Computed values

Q: What does r²SCAN+rVV10 give for AsInSe (No. 11)?
A: The volume is 26.0 Å³/atom.

Q: What does r²SCAN+rVV10 give for γ-zinc phosphate (No. 14)?
A: The volume is 12.1 Å³/atom.
In the lab, Zn3(PO4)2 (C2/c) shows a volume of 12.80 Å³/atom (diffraction).

Task: estimate the DFT-r2SCAN result for LaI (lanthanum monoiodide) (No. 194).
Answer: volume 33.5 Å³/atom
In the lab, it shows a volume of 32.46 Å³/atom (diffraction).

Q: What does DFT-r2SCAN give for BaCoO2 (No. 63)?
A: The volume is 15.7 Å³/atom.
Experiment gives BaCoO2 (P3121) a volume of 16.62 Å³/atom (diffraction).

Task: estimate the DFT-r2SCAN result for Mo5O72WY36 (No. 2).
Answer: volume 13.5 Å³/atom

Q: What does DFT-r2SCAN give for BiSe2Y3 (No. 164)?
A: The volume is 26.3 Å³/atom.

Task: estimate the DFT-r2SCAN result for Hf3AuC2 (P63/mmc).
Answer: volume 15.1 Å³/atom

Q: What does DFT-r2SCAN give for RbMn4O8 (C2/m)?
A: The volume is 10.8 Å³/atom.

Q: What does DFT (LDA) give for MnP-type nickel monosilicide?
A: The volume is 11.5 Å³/atom.
When NiSi (Pnma) is measured, the volume is 12.09 Å³/atom (diffraction).

Task: estimate the HSEsol result for Lu12MoO48Y11 (No. 8).
Answer: volume 12.1 Å³/atom

Task: estimate the r²SCAN+rVV10 result for BiCa2CrO6 (No. 14).
Answer: volume 12.0 Å³/atom

Task: estimate the DFT-HSE06 result for wurtzite lithium bromide.
Answer: volume 25.2 Å³/atom
As measured, LiBr (Fm-3m) has a volume of 20.81 Å³/atom (diffraction).

Q: What does DFT-r2SCAN give for Ca3GaZn2 (No. 15)?
A: The volume is 26.0 Å³/atom.

Q: What does DFT-HSE06 give for ordered ZnSn0.5Ge0.5N2 (No. 31)?
A: The volume is 12.3 Å³/atom.

Q: What does r²SCAN+rVV10 give for Cd2CuInS4 (No. 82)?
A: The volume is 22.9 Å³/atom.

Q: What does HSE06+D3 give for C2CdF6O6S2 (No. 148)?
A: The volume is 14.3 Å³/atom.

Task: estimate the DFT-r2SCAN result for K2Pd2Sn (No. 164).
Answer: volume 37.2 Å³/atom

Q: What does HSE06+D3 give for Cl4F2SnTl2 (No. 12)?
A: The volume is 27.2 Å³/atom.

Q: What does r²SCAN+rVV10 give for Al5As3Se3 (No. 25)?
A: The volume is 23.8 Å³/atom.

Task: estimate the DFT-r2SCAN result for Gd3La (No. 194).
Answer: volume 35.4 Å³/atom

Q: What does DFT-r2SCAN give for CoNiPt2 (No. 123)?
A: The volume is 13.2 Å³/atom.

Q: What does DFT-r2SCAN give for K2Nb3F9 (C2/m)?
A: The volume is 16.2 Å³/atom.

Task: estimate the DFT-r2SCAN result for SrV2O6 (strontium metavanadate) (No. 62).
Answer: volume 12.5 Å³/atom
Experimentally, SrV2O6 (Pnma) has a volume of 12.49 Å³/atom (diffraction).

Task: estimate the r²SCAN+rVV10 result for Sb8Se3 (R-3m).
Answer: volume 29.2 Å³/atom

Q: What does r²SCAN+rVV10 give for Ho2Th (No. 166)?
A: The volume is 30.6 Å³/atom.

Task: estimate the r²SCAN+rVV10 result for A15 Nb3Te.
Answer: volume 18.1 Å³/atom

Task: estimate the r²SCAN+rVV10 result for NiPdSb6 (No. 12).
Answer: volume 25.2 Å³/atom

Task: estimate the r²SCAN+U result for Ba2Cr2CsF11 (No. 139).
Answer: volume 17.2 Å³/atom
In the lab, it shows a volume of 17.24 Å³/atom (293 K, diffraction).

Q: What does r²SCANh give for SnNb(PO4)3 (R3) (no spin)?
A: The volume is 14.1 Å³/atom.

Task: estimate the DFT-r2SCAN result for AlCo2Sc6 (No. 71) (nonmagnetic calculation).
Answer: volume 19.6 Å³/atom

Q: What does DFT-r2SCAN give for Co2Mn3 (No. 213)?
A: The volume is 12.9 Å³/atom.

Task: estimate the DFT-r2SCAN result for GeHf (No. 62).
Answer: volume 18.1 Å³/atom